Simulation summary

* Al₈Cu₂RhTi in P422, tetragonal: RPBE (remark: doubtful: it includes the strain energy of another functional's geometry) formation energy -0.18 eV per atom
* AuCsTe in Pmma, orthorhombic, under biaxial strain of -1.2% in the (001) plane: PBEsol mean atomic volume 38.1 Å³/atom; vs observed: unstrained AuCsTe (Pmma): volume 39.55 Å³/atom (diffraction)